Experiment gives SrC2 (I4/mmm) a volume of 19.09 Å³/atom (diffraction). r²SCAN predicts that SrC₂ in P3₁21 has an average volume per atom of 19 Å^3/atom.

r²SCAN gives Sc₉Pt₁₀ in P4/m an average volume per atom of 18 Å^3/atom.

r²SCAN gives Pd2CuAl in Fm-3m a total magnetic moment per atom of 0.0 μB per atom.

r²SCAN+rVV10 predicts that Mg₇Sc₁₄Ti₂Te₂₈Se₄ in Cm has a formation energy of -1.3 eV per atom.

r²SCAN+rVV10 predicts that NaBaZnAlSe₄ in P4/nbm has an average volume per atom of 24 Å^3/atom.

r²SCAN predicts that Co₂Cr₃O₁₂ in R-3 has a shear modulus of elasticity of 39 GPa and a Young modulus of 89 GPa.

r²SCAN gives NiAg₄O in R3m an incompressibility of 103 GPa.

r²SCAN+rVV10 predicts that ZrNbSe in P4/nmm has a formation energy of -1.0 eV per atom.

r²SCAN+U predicts that SrNiO₃ in P-3c1 has an average volume per atom of 12 Å^3/atom.

Experimentally, CuP2O6 (C2/c) has a volume of 11.86 Å³/atom (diffraction). r²SCAN+U+rVV10 gives CuP2O6 in P2/c an average volume per atom of 12 Å^3/atom.

r²SCAN gives a (11-1)-oriented surface of Li₆TaSb₁₇O₄₈ in C2 (remark: may be polar) a surface energy σ of 0.9 J/m2.

r²SCAN predicts that a dilute U impurity in C40 NbSi₂ in P6₂22 has a heat of solution of uranium on the niobium sublattice of 1.45 eV, a solution energy of U on the Nb site at saturation of 2.73 eV, a volume change per U atom substituting for Nb of 14.3 Å^3 and a solute–vacancy binding energy of U substituting for Nb of 0.92 eV.